Computed values

1. Zr6C2B (P-31m, no. 162): DFT-r2SCAN average volume per atom 17.9 Å3/atom
2. Cs3AgTe (P63/m, no. 176): DFT (LDA) average volume per atom 43.5 Å3/atom
3. GeBiSe3 (P-31m): optB88-vdW average volume per atom 29.2 Å3/atom
4. LaYPt2 (Amm2, no. 38), biaxial ε∥ = +1.6%, (001) plane: MS-B86bl average volume per atom 23.9 Å3/atom
5. Mg2Sn3S5 (R-3m, no. 166): DFT-HSE06 average volume per atom 21.8 Å3/atom
6. BaNaMg2In2 (P-3m1, no. 164): PET-OMat-S (machine-learned potential) average volume per atom 31.0 Å3/atom
7. Li2CrOCl5 (Cm, no. 8): DFT-PBEsol average volume per atom 21.8 Å3/atom
8. ZnSe (P3m1): DFT-PBEsol average volume per atom 22.4 Å3/atom; vs measured: ZnSe (F-43m): volume = 22.55 Å³/atom (diffraction)
9. AgGaGeSeS3 (P1, no. 1): DFT-PBEsol average volume per atom 22.7 Å3/atom
10. Cs4TlCl5 (I4, no. 79), ε_[100] = -1.2%, uniaxial: DFT-r2SCAN average volume per atom 40.8 Å3/atom
11. AgCuHgPbSe4 (I-4, no. 82): PET-OMAD-S (machine-learned potential) average volume per atom 26.4 Å3/atom
12. Cu2HgSnSe2Te2 (Fmm2), +0.5% uniaxial strain along [010]: DFT-r2SCAN average volume per atom 27.5 Å3/atom